Benchmark for CsZnPO4 (Pna21)

Volume: lab: 16.83 Å³/atom (diffraction) | calculated: r2SCAN+rVV10 16.43 Å³/atom; hybrid DFT (HSE06) 17.13 Å³/atom; DFT (r2SCAN) 16.8 Å³/atom